Calculated properties

ordered Cs$_{0.5}$Rb$_{0.5}$Bi in P2$_1$2$_1$2$_1$
functional: r2SCAN
V/N: 50 A^3/atom

RbTlEr$_4$Ta$_2$W$_4$O$_{24}$ in P2
functional: PBE0
V/N: 13 A^3/atom

Co$_4$Mn$_5$O$_{10}$ in Cc
functional: r2SCAN+U
V/N: 12 A^3/atom

CsNdNi$_4$Ge$_4$ in P4/mmm
functional: r2SCAN
V/N: 20 A^3/atom

Hf$_3$TaN$_4$ in Pm-3m
functional: r2SCAN
V/N: 11 A^3/atom

LiPtAl$_2$ in Fm-3m
functional: PBEsol
V/N: 14 A^3/atom
measured: volume 13.44 Å³/atom (diffraction)

Co$_7$Pt in P-6m2
functional: r2SCAN
V/N: 11 A^3/atom

CuFe$_2$PtO$_4$ in R-3m
functional: r2SCAN+U
V/N: 12 A^3/atom

Y$_2$Te$_3$ in P-4m2
functional: optB86b-vdW
V/N: 31 A^3/atom

LaCuC$_2$ in Amm2
functional: PBEsol
V/N: 14 A^3/atom

InSiTe3 in R-3
functional: r2SCAN+rVV10
V/N: 31 A^3/atom

NdTiTaO6 in P312
functional: r2SCANh
V/N: 13 A^3/atom

CaTiTa$_3$V$_2$Co$_2$Ru$_4$Sb$_7$ in P1
functional: r2SCAN
V/N: 19 A^3/atom

Cr$_3$C$_2$N in P-62m
functional: r2SCAN
V/N: 8 A^3/atom

CdAu$_2$SnS$_4$ in C2/c
functional: HSEsol
V/N: 23 A^3/atom

CuMg$_4$O$_5$ in C2/m
functional: r2SCAN+U+rVV10
V/N: 9 A^3/atom

Zn$_2$GeO$_4$ in P4$_1$22
functional: HSE06
V/N: 10 A^3/atom
measured: Zn2GeO4 (R-3): volume 13.41 Å³/atom (diffraction)

BaPbTi$_2$O$_6$ in R3m
functional: r2SCAN
V/N: 13 A^3/atom

Ca$_2$Co$_{11}$O$_{22}$ in P-1
functional: r2SCAN+U
V/N: 12 A^3/atom

Be2GeSe4 in I-4
functional: r2SCAN+rVV10
V/N: 20 A^3/atom

wurtzite MgTe
functional: r2SCAN
V/N: 34 A^3/atom
measured: volume 32.42 Å³/atom (diffraction)

TiO$_2$-OI
functional: HSE06+D3
V/N: 9 A^3/atom
measured: volume 10.72 Å³/atom (diffraction)

Ag2In2SeS3 in C2
functional: r2SCAN+rVV10
V/N: 25 A^3/atom

LiRaN in P2$_1$3
functional: r2SCAN+rVV10
V/N: 18 A^3/atom